Calculated properties

* TaNb3AsP3 [Cm, #8], Ge_P (site 3 of 3), substitution level 1/9: SevenNet-0 (machine-learned potential) substitution energy 1.1 eV
* Au6CdZrS6 [R3]: PBEsol volume 23 Å³ per atom
* CuSn3O4 [Pmm2, #25], atomically thin sheet, 2-layer stack: PBE+D3(BJ) density of states within about 0.2 eV of the Fermi level 0.217 states/eV per atom
* BiInTe3 [C2/m, #12], atomically thin sheet, 2-layer stack: LDA (remark: doubtful: the gap is so narrow that the bands may be crossed or inverted) computed smallest direct gap 0.341 eV
* Zr3SiO8 [Cmmm], neutral O vacancy (next to 3 Zr), 24-atom cell, from the pure elements: r2SCAN formation energy 6.7 eV
* VSe2 [P-3m1], sheet, 3 layers: r2SCAN+D3(BJ) mean distance to the nearest neighbour 2.468 Å, height between the outermost atoms 15.48 Å, mean spacing of the layers 6.180 Å
* ReMoS2Se2 [C2/m, #12], atomically thin sheet, 1 monolayer: PBE+D3(BJ) mean distance to the nearest neighbour 2.431 Å, height between the outermost atoms 3.453 Å, lattice constant a 3.148 Å, lattice constant b 5.574 Å
* CuGaI4 [I-4, #82]: PBEsol lattice constant a 6.136 Å, lattice constant c 11.33 Å; vs measured: a = 6.123, c = 11.497 Å (diffraction)
* pyrite-type magnesium ditelluride [Pa-3, #205]: r2SCAN computed band gap 1.4 eV
* tetragonal iron hemiboride(101) slab, d_slab = 6.4 Å: PBEsol density of states within about 0.2 eV of the Fermi level 0.838 states/eV per atom, spin polarisation near the Fermi level -35.27 %, largest spin moment on one atom 2.464 μB
* TaNb2C3 [P2/m, #10], Vac_C (q = 0) (site 2 of 4), 24-atom supercell: r2SCAN density of states within about 0.4 eV of the Fermi level 0.339 states/eV per atom
* TaMoS2Se2 [P-6m2, #187]: LDA (remark: doubtful) density of states within about 0.4 eV of the Fermi level 0.397 states/eV per atom